First-principles data

Formula & Space group & System & Theory & Theoretical bandgap energy [eV] & expt. \\
\hline
Ga$_4$AlAs$_2$Sb$_3$ & Imm2 & - & TASK & 0.89 & - \\
ZrSnS$_4$ & P$\bar{4}$m2 & - & r2SCAN meta-GGA & 1.26 & - \\
TiCo$_2$Zn$_3$ & Cmmm & - & PBEsol+DMFT & 0.00 & - \\
KBaMo$_6$S$_6$ & P$\bar{6}$ & - & HSE06 hybrid DFT & 0.00 & - \\
NiAg$_4$ & Immm & on the lattice of AuAg4 & r2SCAN meta-GGA & 0.00 & - \\
AgCN & R3m & +0.5% biaxial strain in the (11-20) plane & HSE06+D3 & 4.72 & - \\
Ni$_2$Se & Cmcm & +2% uniaxial strain along [001], other dimensions held & DFT-LDA & 0.00 & - \\
Hf$_2$NbSe$_3$Te$_3$ & P3m1 & -1% biaxial strain in the (0001) plane & r2SCAN+rVV10 & 0.00 & - \\
MnNi$_5$ & P$\bar{6}$2m & -0.75% biaxial strain in the (0001) plane & r2SCAN meta-GGA & 0.00 & - \\
Mg$_4$Pd$_3$Cu & R$\bar{3}$m & - & HSE06 hybrid DFT & 0.00 & - \\
Sc$_3$UCo$_6$Ge$_2$ & P3m1 & - & r2SCAN meta-GGA & 0.00 & - \\
Zn$_2$HgS$_2$Te & I$\bar{4}$m2 & - & AM05 & 0.57 & - \\
HfNbCGe & P$\bar{3}$m1 & +2.4% biaxial strain in the (11-20) plane & DFT (PBEsol) & 0.00 & - \\
ZnTe & P4$_2$/mnm & +3% shear strain between [110] and [001] & HSE06 hybrid DFT & 2.21 & unstrained ZnTe (F-43m): band gap = 2.39 eV (2 K) \\
WPt3 & R-3m & - & r2SCAN+rVV10 & 0.00 & - \\
ZnPd$_3$ & P6$_3$/mmc & - & r2SCAN meta-GGA & 0.00 & - \\
TaNb6MoC4 & P3m1 & - & HSE06 hybrid DFT & 0.00 & - \\
NaScS$_2$ & R$\bar{3}$m & -3% uniaxial strain along [11-20] & DD-r2SCANH & 2.80 & - \\
Pd$_4$InSn$_2$Sb & Pmm2 & - & HSE06 hybrid DFT & 0.00 & - \\
NaSbO$_3$ & Cmcm & +2% uniaxial strain along [010] & HSE06@PBE & 2.37 & unstrained NaSbO3 (ilmenite, R-3): band gap = 3.6 eV \\
Cs$_3$Rb$_2$CuBiSb & R3m & at 4 GPa & HSE06 hybrid DFT & 1.80 & - \\
C$_{10}$H$_4$O$_2$Se$_4$ & P$\bar{1}$ & on the lattice of C10H4O2S4 & DD-r2SCANH & 1.87 & - \\
RhSbS & Pmn2$_1$ & - & DFT (PBEsol) & 0.00 & - \\
ZnAs2 & Pa-3 & - & DFT-LDA & 0.00 & ZnAs2 (P21/c): band gap = 0.92 eV \\